Computed values

HSE06 run on stannite Cu2HgGeS4 (I-42m), -2% uniaxial strain along [100] finished: average volume per atom = 20.1 Å3/atom [lab value: unstrained Cu2HgGeS4 (I-42m): volume = 19.84 Å³/atom (diffraction)]